| crystal | space group | system | experimental value | functional | remark | result |
|---|---|---|---|---|---|---|
| A15-type V3Ge | - | - | - | DFT (PBEsol) | doubtful: the average over energy may be far from the value at the Fermi level itself, and can even change the other way | density of electronic states g(E) within roughly 0.2 eV on either side of the Fermi level 1.534 states/eV per atom |
| TiTaSnSe6 | P3m1 | at 4 GPa | - | MS2 | - | density of electronic states g(E) within roughly 0.2 eV on either side of the Fermi level 0.298 states/eV per atom |
| fcc Cu | - | - | shear modulus 47 GPa (298 K), Young's modulus 120 GPa (fcc), C11 168 GPa (fcc, single crystal), C44 75.39 GPa (single crystal, 300 K) | DFT (PBEsol) | - | density of electronic states g(E) within roughly 0.2 eV on either side of the Fermi level 0.297 states/eV per atom; average electron speed at the Fermi level 10.96 10⁵ m/s; VRH shear modulus G 58.65 GPa; E_Hill 157.3 GPa; elastic constant C11 204.8 GPa; elastic constant C44 91.83 GPa |
| ZrTaSi2 | Pmmm | - | - | PW91 | - | density of electronic states g(E) within roughly 0.2 eV on either side of the Fermi level 0.528 states/eV per atom; average electron speed at the Fermi level 5.686 10⁵ m/s |
| AgMgAuSn | F-43m | at 1.5 GPa | - | DFT (PBEsol) | - | density of electronic states g(E) within roughly 0.2 eV on either side of the Fermi level 0.300 states/eV per atom; average electron speed at the Fermi level 8.827 10⁵ m/s |
| SnGe | F-43m | - | - | revPBE | doubtful | density of electronic states g(E) within roughly 0.2 eV on either side of the Fermi level 0.047 states/eV per atom |
| Fe3CoPt3Ni | P2/m | - | - | DFT (LDA) | - | density of electronic states g(E) within roughly 0.2 eV on either side of the Fermi level 0.807 states/eV per atom; spin polarisation near the Fermi level -44.39 %; maximum atom-resolved spin moment 2.746 Bohr magnetons |
| NbP | P-6m2 | - | - | DFT (PBE) | doubtful | density of electronic states g(E) within roughly 0.2 eV on either side of the Fermi level 0.259 states/eV per atom |
| Zr2SiGe | Pmn21 | -3% biaxial strain in the (001) plane, other dimensions held | - | DFT (PBEsol) | - | density of electronic states g(E) within roughly 0.2 eV on either side of the Fermi level 0.258 states/eV per atom; E_strain 37.64 meV per atom; mean in-plane stress σ∥ (positive = tensile) -12.14 GPa |
| MgSn2Cd2S5 | Imm2 | - | - | DFT (LDA) | - | density of electronic states g(E) within roughly 0.2 eV on either side of the Fermi level 0.136 states/eV per atom |
| Mn2PtNi | Pmmm | +1% biaxial strain in the (001) plane | - | DFT (r2SCAN) | doubtful | density of electronic states g(E) within roughly 0.2 eV on either side of the Fermi level 1.292 states/eV per atom; average electron speed at the Fermi level 2.184 10⁵ m/s |
| CoNiGeSi | P21/m | -1.5% biaxial strain in the (001) plane | - | DFT (LDA) | doubtful: the average over energy may be far from the value at the Fermi level itself, and can even change the other way | density of electronic states g(E) within roughly 0.2 eV on either side of the Fermi level 0.387 states/eV per atom |
| TiNb3Al2C2 | P3m1 | - | - | DFT (LDA) | - | density of electronic states g(E) within roughly 0.2 eV on either side of the Fermi level 0.378 states/eV per atom |
| Ga2AsBi | P-4m2 | - | - | DFT (r2SCAN) | - | density of electronic states g(E) within roughly 0.2 eV on either side of the Fermi level 0.373 states/eV per atom; average electron speed at the Fermi level 10.36 10⁵ m/s |
| AgInPCl | P-6m2 | - | - | revPBE | - | density of electronic states g(E) within roughly 0.2 eV on either side of the Fermi level 0.511 states/eV per atom; average electron speed at the Fermi level 5.333 10⁵ m/s |
| HfTiW4 | F-43m | - | - | DFT (PBEsol) | - | density of electronic states g(E) within roughly 0.2 eV on either side of the Fermi level 0.431 states/eV per atom |
| Zr2FeNi3 | R-3m | - | - | optB86b-vdW | - | density of electronic states g(E) within roughly 0.2 eV on either side of the Fermi level 1.128 states/eV per atom; spin polarisation near the Fermi level -29.55 %; maximum atom-resolved spin moment 0.944 Bohr magnetons |
| WVO4 | Cmmm | +2% biaxial strain in the (001) plane | - | DFT (PBE) | - | density of electronic states g(E) within roughly 0.2 eV on either side of the Fermi level 0.596 states/eV per atom; E_strain 12.28 meV per atom; mean in-plane stress σ∥ (positive = tensile) 9.335 GPa |
| SrPtZn | Ima2 | -0.8% biaxial strain in the (001) plane | - | DFT (PBE) | - | density of electronic states g(E) within roughly 0.2 eV on either side of the Fermi level 0.438 states/eV per atom; E_strain 1.242 meV per atom; mean in-plane stress σ∥ (positive = tensile) -0.902 GPa |
| Co4GePt | P-6m2 | on the lattice of Co4GeSi | - | DFT (PBE) | - | density of electronic states g(E) within roughly 0.2 eV on either side of the Fermi level 1.118 states/eV per atom; spin polarisation near the Fermi level -47.07 %; maximum atom-resolved spin moment 1.522 Bohr magnetons |
| TiPtS2Se2 | P-3m1 | +2% biaxial strain in the (0001) plane | - | GFN1-xTB (tight binding) | doubtful: it relaxed to a cell whose proportions differ from the given one's by over 8% | density of electronic states g(E) within roughly 0.2 eV on either side of the Fermi level 0.816 states/eV per atom; E_strain 4.474 meV per atom; mean in-plane stress σ∥ (positive = tensile) 2.028 GPa |
| B1 HgTe | - | started as rocksalt | HgTe (F-43m): shear modulus 14.7 GPa, Young's modulus 39.4 GPa (290 K, Hill average from single-crystal stiffnesses), Poisson's ratio 0.344 (isotropic average of measured elastic constants) | DFT (PBEsol) | - | density of electronic states g(E) within roughly 0.2 eV on either side of the Fermi level 0.569 states/eV per atom; average electron speed at the Fermi level 8.646 10⁵ m/s; VRH shear modulus G 19.73 GPa; E_Hill 53.30 GPa; relative energy E_rel (reference: P3221 structure) 43.15 meV per atom; Hill-averaged Poisson ratio 0.351 |
| La2NP | R-3m | -1.5% biaxial strain in the (0001) plane | - | DFT (PBE) | doubtful | density of electronic states g(E) within roughly 0.2 eV on either side of the Fermi level 0.142 states/eV per atom |
| YReRh2Si2 | Cmmm | - | - | DFT (PBE) | - | density of electronic states g(E) within roughly 0.2 eV on either side of the Fermi level 0.693 states/eV per atom |